Simulation summary

Compound & Space group & Theory & Result & experiment \\
\hline
Mo & Im-3m & LAK & isotropic shear modulus 119 GPa; polycrystalline Young's modulus E 307 GPa; isotropic Poisson ratio ν 0.294; C$_{11}$ 459 GPa; C$_{12}$ 144 GPa; C$_{13}$ 144 GPa & shear modulus = 122.9 GPa (300 K, Hill average from single-crystal stiffnesses), Young's modulus = 317 GPa (polycrystal, as-rolled), Poisson's ratio = 0.32 (bcc, 298 K), C11 = 441 GPa (bcc, single crystal, 300 K, adiabatic), C12 = 176 GPa (bcc, single crystal, 298 K) \\
PtHg$_2$ intermetallic & P4/mmm & r²SCANh & E$_f$ -0.15 eV per atom & formation enthalpy = -44.4 kJ/mol (quoted) \\
portlandite (calcium hydroxide) & - & r²SCAN0 & calculated band gap 7.16 eV & - \\
post-perovskite calcium iridate & - & vdW-DF2 & mean atomic volume 12.2 Å³/atom & volume = 11.34 Å³/atom (diffraction) \\